Crystal & Space group & Case & experiment & Theory & Remark & Result \\
\hline
trigonal Se & - & - & volume = 26.10 Å³/atom (diffraction) & PET-OMat-S+D3(BJ) (machine-learned potential) & - & volume 25 Å³ per atom \\
monoclinic Fe$_2$Ag$_2$TeS$_3$ & C2 & - & - & MACE-MPA-0 (machine-learned potential) & not the ground state & volume 22 Å³ per atom \\
BaCdGa & P63/mmc & - & - & r2SCAN & - & volume 31 Å³ per atom \\
NaSr2AcTe4 & P2/m & - & - & HSE06 & - & formation energy -1.8 eV per atom \\
LaPd2Al3 & P6/mmm & - & volume = 18.51 Å³/atom (diffraction) & r2SCAN+rVV10 & - & volume 18 Å³ per atom \\
tetragonal AlNi$_2$Pd & P4/mmm & -1% uniaxial strain along [001] & - & PBEsol & - & lowest optical phonon at the zone centre (negative if imaginary) 154.4 cm⁻¹ \\
rhombohedral ordered ZnS$_{0.5}$Se$_{0.5}$ & R3m & +2% biaxial strain in the (0001) plane, other dimensions held & - & HSE06 & - & calculated band gap 2.5 eV \\
rhombohedral Mo$_2$TiSi$_2$C$_5$ & R3m & -2% biaxial strain in the (0001) plane & - & PET-OMAD-S (machine-learned potential) & without LO-TO splitting & highest zone-center phonon frequency 798 cm⁻¹ \\
cubic ordered Cs$_{0.75}$K$_{0.25}$Au & Pm-3m & on the lattice of Cs3RbAu4 & - & r2SCAN & - & calculated band gap 1.8 eV \\
tetragonal Mo$_2$V$_5$ & I4/mmm & at 10 GPa & - & HSE03 & - & calculated band gap 0.0 eV \\
monoclinic ThLi$_2$Rb$_2$O$_4$ & C2/m & +1.5% biaxial strain in the (010) plane & - & r2SCAN+D3(BJ)-ATM & without LO-TO splitting & highest zone-center phonon frequency 567 cm⁻¹ \\
tetragonal Sc$_2$CuAgS$_4$ & I-42m & - & - & r2SCAN & - & static dielectric constant 10 \\
MoPtO4 & I41md & - & - & MACE-MPA-0 (machine-learned potential) & - & lowest optical phonon at the zone centre (negative if imaginary) 95.02 cm⁻¹ \\
tetragonal SnHgCu$_2$S$_4$ & I-42m & -2% uniaxial strain along [110] & unstrained SnHgCu2S4 (I-42m): band gap = 0.83 eV (powder, UV/Vis/NIR diffuse reflectance) & HISS & - & calculated band gap 1.4 eV \\
rhombohedral ordered Mg$_{0.5}$Cd$_{0.5}$O & R3m & - & - & SOGGA & doubtful & static dielectric constant 9 \\
hexagonal Al$_2$O$_3$ & P6$_3$/mmc & at 4 GPa & Al2O3 (α (corundum), R-3c) at ambient pressure: band gap = 9.0 eV (approximate value) & PBEsol & - & calculated smallest direct gap 4.401 eV \\
MgZnGeSe2S2 & C2 & - & - & PBEsol & - & mean distance from S to its 3 nearest neighbours 2.353 Å; mean distance from Se to its 3 nearest neighbours 2.466 Å \\
orthorhombic ZnIrMg & Amm2 & - & - & PBEsol & - & volume 14 Å³ per atom \\
CrFeB8 & P2/m & - & - & PBEsol & - & density of states within about 0.4 eV of the Fermi level 0.263 states/eV per atom; shear modulus (Hill average) 245.7 GPa; Young's modulus (Hill average) 573.7 GPa; highest zone-centre vibration of the computed cell 962.4 cm⁻¹; energy of mixing from FeB4 and CrB4 in the Pnnm structure -4.366 meV/atom; Poisson's ratio (Hill average) 0.167 \\
tetragonal CuTa$_3$ & P4/mmm & - & - & OFR2 & - & calculated band gap 0.0 eV \\
cubic SnMgF$_6$ & Fm-3m & - & - & HSE06+BSE & - & binding energy of the lowest direct exciton 2.642 eV; energy of the lowest bright exciton 5.600 eV; refractive index at 589 nm with excitons 1.431 \\
orthorhombic Zn$_3$BeSe$_2$Te$_2$ & Pmm2 & - & - & PBEsol & - & calculated band gap 1.3 eV \\
rhombohedral Al$_2$In$_3$Sb$_2$As$_3$ & R3m & - & - & r2SCAN & - & volume 29 Å³ per atom \\
orthorhombic Ga$_3$In$_3$PAs$_5$ & Pmm2 & - & - & PET-OMAD-S (machine-learned potential) & - & bulk modulus 60 GPa \\
tetragonal Zn$_8$Mo & I4/mmm & - & - & HSE06 & - & density of states within about 0.2 eV of the Fermi level 0.277 states/eV per atom \\
monoclinic ordered Si$_{0.5}$Ge$_{0.5}$O$_2$ & Cm & - & - & PBEsol & - & volume 16 Å³ per atom \\
trigonal Cu$_2$ScCaGe$_2$ & P-3m1 & - & - & LDA & - & volume 17 Å³ per atom \\
monoclinic Bi$_3$Zn$_2$Ca$_2$Ba$_2$As & Cm & - & - & PBEsol & - & formation energy -0.8 eV per atom \\
tetragonal ordered SrSe$_{0.5}$Te$_{0.5}$ & P4/mmm & - & - & HSE06 & doubtful: it includes the strain energy of another functional's geometry & formation energy -2.1 eV per atom \\
orthorhombic Zn$_3$MgSe$_3$Te & Pmm2 & - & - & PBEsol & doubtful & mean electronic relative permittivity 7.100; long-wavelength refractive index (mean over directions) 2.665 \\
monoclinic CaS$_2$ & C2/c & - & - & PBEsol & - & volume 21 Å³ per atom \\
Ni2CuSn & I4/mmm & - & - & r2SCAN & - & formation energy -0.1 eV per atom \\